trigonal ordered AlTe$_{0.5}$Se$_{0.25}$S$_{0.25}$ (space group No. 156), -2% uniaxial strain along [1-100]; PBE+D3(BJ); unit-cell parameter a: 3.802 Å; length of lattice vector c: 16.53 Å; ρ: 3.757 g/cm3; mean nearest-neighbor separation: 2.504 Å; minimum first-shell coordination distance d$_{min}$ of Se: 2.469 Å; d$_{max}$ from Se to its first coordination shell: 2.484 Å
orthorhombic NaLi$_{2}$F$_{3}$ (space group No. 71), at 3 GPa; PW91; calculated band gap E$_{g}$: 7.97 eV
trigonal MnWSb$_{2}$ (space group No. 164); DFT (PBEsol) (remark: doubtful: it relaxed to a cell whose proportions differ from the given one's by over 8%); total DOS at the Fermi energy: 0.832 states/eV per atom; average Fermi velocity: 2.897 10⁵ m/s; largest atomic spin magnetic moment: 0.000 μ_B
DyPt2Si2 (space group P4/nmm); DFT (PBEsol); volume: 17.0 Å^3/atom
trigonal ordered ZnS$_{0.5}$Se$_{0.5}$ (space group No. 156), +2% biaxial strain in the (0001) plane, other dimensions held; SevenNet-0 (machine-learned potential); min. optical phonon freq. at Γ (imag. as negative): 68.05 1/cm
B2 TiRu (space group Pm-3m), at 3 GPa; DFT-LDA (remark: without LO-TO splitting); maximum zone-center phonon frequency (no LO-TO splitting): 240 1/cm
hexagonal Ge$_{6}$SiO$_{8}$ (space group No. 186), on the lattice of Sn6SiO8; DFT (PBE); mean nearest-neighbor separation: 1.859 Å; ⟨d$_{NN}$⟩ (Ge site, 2-fold coordination): 1.943 Å
β-SiC, -3% uniaxial strain along [110]; Vashishta (force field) (remark: without LO-TO splitting); maximum zone-center phonon frequency (no LO-TO splitting): 938 1/cm; vs measured: unstrained SiC (3C (zinc blende), F-43m): highest zone-centre phonon = 797.5 cm⁻¹ (292 K, FTIR reflectance)
Cr3Ni3B2 (space group P21); DFT (PBE); largest atomic spin magnetic moment: 1.580 μ_B
monoclinic Ga$_{4}$Al$_{2}$SbPAs$_{4}$ (space group No. 5), -2% biaxial strain in the (001) plane; HSE06@PBE; calculated band gap E$_{g}$: 1.30 eV
monoclinic Co$_{3}$Cd$_{4}$ (space group No. 12); PET-OMat-S (machine-learned potential); min. optical phonon freq. at Γ (imag. as negative): 47.77 1/cm
Li3Te4TaO12 (space group P1), -2.25% biaxial strain in the (001) plane; GLLB-SC; electron effective mass m*: 1.18 m₀